With DFT (PBE), we obtain for rocksalt NbC (Fm-3m) (remark: doubtful) a Hill shear modulus of 208.0 GPa, an elastic stiffness constant C11 of 665.3 GPa, a νH of 0.220, a polycrystalline longitudinal sound velocity of 8.653 km/s, an aggregate shear-wave velocity VS of 5.185 km/s and a Debye temperature ΘD from the average sound velocity of 762.0 K. As measured, NbC (Fm-3m) has a shear modulus of 198 GPa (room-temperature experiment of Brown et al. 1966), a C11 of 620 GPa (rock salt, single crystal), a Poisson's ratio of 0.21 (fcc) and a Debye temperature of 740 K (NaCl type, from elastic constants).
With SevenNet-0 (machine-learned potential), we obtain for HgLiPO4 (Pnma) a Hill shear modulus of 13.35 GPa, an isotropic Young's modulus in the Voigt–Reuss–Hill (VRH) scheme of 37.50 GPa, a νH of 0.405, a polycrystalline longitudinal sound velocity of 3.829 km/s, an aggregate shear-wave velocity VS of 1.533 km/s and a Debye temperature ΘD from the average sound velocity of 222.0 K.
With PET-OMat-S (machine-learned potential), we obtain for AlIn2N2P (Pm) a Hill shear modulus of 42.05 GPa and an isotropic Young's modulus in the Voigt–Reuss–Hill (VRH) scheme of 110.4 GPa.
With PET-OMAD-S (machine-learned potential), we obtain for intermetallic Pt6GaBi (P4/mmm) a Hill shear modulus of 44.48 GPa, an isotropic Young's modulus in the Voigt–Reuss–Hill (VRH) scheme of 124.1 GPa, an elastic stiffness constant C11 of 238.2 GPa, an elastic stiffness constant C12 of 186.3 GPa, an elastic stiffness constant C13 of 166.8 GPa and an elastic stiffness constant C33 of 253.0 GPa.
Calculations on cadmium zinc selenide (Cd2ZnSe3) (P3m1) with DFT (PBE) yield a Hill shear modulus of 17.77 GPa, an isotropic Young's modulus in the Voigt–Reuss–Hill (VRH) scheme of 47.47 GPa, an elastic stiffness constant C11 of 74.47 GPa, an elastic stiffness constant C12 of 34.96 GPa and an elastic stiffness constant C13 of 32.24 GPa.
With DFT (PBEsol), we obtain for anti-La2O3-type Mg3Sb2 a Hill shear modulus of 19.33 GPa, an isotropic Young's modulus in the Voigt–Reuss–Hill (VRH) scheme of 50.67 GPa, an elastic stiffness constant C11 of 76.46 GPa, an elastic stiffness constant C12 of 40.77 GPa, an elastic stiffness constant C13 of 23.20 GPa and an elastic stiffness constant C33 of 76.27 GPa. Experimentally, it has a shear modulus of 15.7 GPa (resonant ultrasound spectroscopy) and a Young's modulus of 41 GPa (approximate value).
Calculations on GeSSe (P1) with PET-OMat-S+D3(BJ) (machine-learned potential) yield a Hill shear modulus of 16.51 GPa, an isotropic Young's modulus in the Voigt–Reuss–Hill (VRH) scheme of 39.69 GPa, a maximum zone-centre vibrational frequency of the computational cell of 377.0 cm-1 and an energy per atom referenced to the I212121 atomic arrangement of 1.956 meV/atom.
With PET-MAD-S 1.6 (machine-learned potential), we obtain for Mg3SeTe2 (P3m1) a Hill shear modulus of 14.69 GPa, an isotropic Young's modulus in the Voigt–Reuss–Hill (VRH) scheme of 39.13 GPa, an elastic stiffness constant C11 of 62.34 GPa, an elastic stiffness constant C12 of 28.14 GPa, an elastic stiffness constant C13 of 24.89 GPa and an elastic stiffness constant C33 of 68.01 GPa.